First-principles data

## monoclinic Sn3SrS4 (Pm)
DFT-r2SCAN results
bulk modulus: 37 GPa

## orthorhombic Y3CBi (Cmmm)
rev-vdW-DF2 results
formation energy: -0.7 eV per atom

## B2 CoFe (Pm-3m)
DFT-r2SCAN results
net magnetic moment: 2.4 μB per atom
measured: saturation moment per atom 2.42 μB (ordered alloy)

## AgCuHgSiS4 (I-4)
DFT-r2SCAN results
bulk modulus: 72 GPa

## chalcopyrite NaPN2
DFT-r2SCAN results
volume: 11 Å³ per atom
measured: volume 10.78 Å³/atom (diffraction)

## orthorhombic lead sulphide (PbS) (Pnma)
r2SCAN+rVV10 results
lattice thermal conductivity in its best direction at 300 K by the Boltzmann equation in r2SCAN: 2.34 W/(m K)

## monoclinic Nb2ZrZnO8 (P2)
DFT-HSE06 results
formation energy: -2.8 eV per atom

## hexagonal Pt6TaHf (P6_3/mmc)
DFT-r2SCAN results
shear modulus: 113 GPa
Young's modulus: 297 GPa